Computed values

crystal & symmetry & system & theory & remark & result & experiment \\
\hline
YbMn2Ge2 & I4/mmm & -1.6% biaxial strain in the (001) plane & LDA+SOC & not the ground state; 4f moments left out & D(E) averaged from about 0.2 eV below to about 0.2 eV above E$_F$ 0.724 states/eV per atom; largest atomic spin magnetic moment 2.311 μB; maximum magnitude of the site-projected orbital moment 0.023 μB & unstrained YbMn2Ge2 (I4/mmm): ordered moment = 3.03 μB (powder, for Mn, 10 K, neutron diffraction) \\
LuCuBi2 & P4/nmm & - & DFT-HSE06 & - & D(E) averaged from about 0.2 eV below to about 0.2 eV above E$_F$ 0.300 states/eV per atom & - \\
Sc$_2$Pt$_6$B (scandium platinum boride) & #225 & on the lattice of Sc2Ni6B & DFT-r2SCAN & - & D(E) averaged from about 0.2 eV below to about 0.2 eV above E$_F$ 0.890 states/eV per atom & - \\
intermetallic ScCu$_2$Al$_3$ & #191 & on the lattice of YCu2Al3 & rMS-RPBEl & - & D(E) averaged from about 0.2 eV below to about 0.2 eV above E$_F$ 0.297 states/eV per atom & - \\